We ran GGA-PBEsol on Fe5Co2Ni (R3m) and found that its formation energy is 0.04 eV per atom.
When intermetallic ScMnAu2 (P4/mmm) (in the unit cell of ScMnPt2) is calculated with GGA-PBEsol, the net magnetic moment is 0.60 μB per atom.
We ran GGA-PBEsol on intermetallic Co8Pt (I4/mmm) (uniaxial strain ∥ [110]: +0.5%) and found that its volume is 11.0 Å³ per atom.
We ran PET-OMat-S (machine-learned potential) on La8W2Te4SeS (C2/m) and found that its lowest optical phonon at the zone centre (negative if imaginary) is -48.16 cm⁻¹.
When α-MoB2 ([1-100] axis strained by +1%, remaining dimensions unchanged) is calculated with r²SCAN, the mean distance to the nearest neighbour is 1.968 Å, the shortest distance from B to its first shell of neighbours is 1.747 Å and the longest distance from B to its first shell of neighbours is 1.757 Å.
When intermetallic Hf3Al (Pm-3n) is calculated with SG4, the Poisson's ratio (Hill average) is 0.274, the longitudinal speed of sound in a polycrystal is 4.111 km/s, the transverse speed of sound in a polycrystal is 2.294 km/s and the elastic Debye temperature is 280.0 K.
We ran GGA-PBEsol on PtGe2SSe2 (P3m1) and found that its density is 7.722 g/cm³, its mean distance to the nearest neighbour is 2.602 Å, its lattice constant a is 3.817 Å, its lattice constant c is 18.07 Å and its mean distance from the Pt site to its 6 nearest neighbours is 2.566 Å.
When CSe2 (P4_2/mnm) (under 1.5 GPa pressure) is calculated with PET-OMat-S+D3(BJ) (machine-learned potential), the volume is 25.7 Å³ per atom.
We ran PBEsol+SOC on inverse Heusler Mn2CoSi (F-43m) (remark: doubtful) and found that its net magnetic moment is 0.75 μB per atom.
When monoclinic Ga2S3 (Cc) ([001]–[010] shear strain: +2.25%) is calculated with GLLB-SC, the mean electron effective mass is 0.30 electron masses.
We ran r²SCAN+rVV10 on C4H10N4O2 (P-1) (at 1 GPa) (remark: doubtful: the cells may differ in a second way, such as a distortion that only some of them made, so their differences needn't come from the stated change) and found that its hole mass (harmonic mean over directions) is 5.316 m_e.
When intermetallic CoNiGa2 (P4mm) is calculated with GGA-PBEsol, the volume is 11.7 Å³ per atom.
We ran GGA-PBEsol on intermetallic Ta3Nb4Fe (P4/mmm) (AFM, alternating (110) planes) and found that its density of states within about 0.4 eV of the Fermi level is 1.105 states/eV per atom and its largest spin moment on one atom is 0.158 μB.
When Mo4Rh8Co3Ni (Cm) (-1% biaxial strain in the (010) plane) is calculated with GGA-PBEsol, the density of states within about 0.4 eV of the Fermi level is 0.839 states/eV per atom, the spin polarisation near the Fermi level is -1.94 %, the largest spin moment on one atom is 0.721 μB, the energy relative to the unstrained cell is 4.610 meV/atom and the mean in-plane stress, positive in tension is -5.721 GPa.
When Ag3TaSSe3 (R3m) ((11-20)-plane biaxial strain: +2%, cell clamped out of plane) is calculated with r²SCAN, the mean electron effective mass is 0.49 electron masses.
We ran r²SCAN on Ni3GeS4 (Amm2) and found that its volume is 16.6 Å³ per atom.
We ran HLE16 on Ge2ZnO3 (P2_1/m) (in the unit cell of Sn2ZnO3) and found that its mean electron effective mass is 0.76 electron masses.
When Sr2Y2CuAgO8 (Amm2) is calculated with r²SCAN, the volume is 13.1 Å³ per atom.
When MnCo5Sb (P4/mmm) is calculated with HSE, the net magnetic moment is 1.78 μB per atom.
We ran r²SCAN on Na3Sc3Ga2N6 (sodium scandium gallium nitride) (P-6) ((0001)-plane biaxial strain: +1.6%, cell clamped out of plane) and found that its energy relative to the unstrained cell is 3.679 meV/atom and its mean in-plane stress, positive in tension is 2.746 GPa.
We ran rev-vdW-DF2 on EuOBr (P4/nmm) (+1.6% uniaxial strain along [001]) and found that its volume is 20.5 Å³ per atom. When unstrained EuOBr (P4/nmm) is measured, the volume is 20.57 Å³/atom (diffraction).
We ran HSE on Nb4Mn4Ni4Tl3Ga (P-43m) (remark: not the ground state; doubtful) and found that its formation energy is 0.16 eV per atom.
When intermetallic MoFe7 (P-6m2) is calculated with PET-OMat-S (machine-learned potential), the volume is 11.1 Å³ per atom.
We ran r²SCAN on Ga2AlTe4 (gallium aluminum telluride) (P1) (remark: doubtful: it includes the strain energy of another functional's geometry) and found that its formation energy is -0.36 eV per atom.